How well do first-principles methods describe KDyMo2O8 (Pbcn)?

Volume
- measured: 15.23 Å³/atom (100 K, diffraction)
- calculated, r²SCAN: 15.46 Å³/atom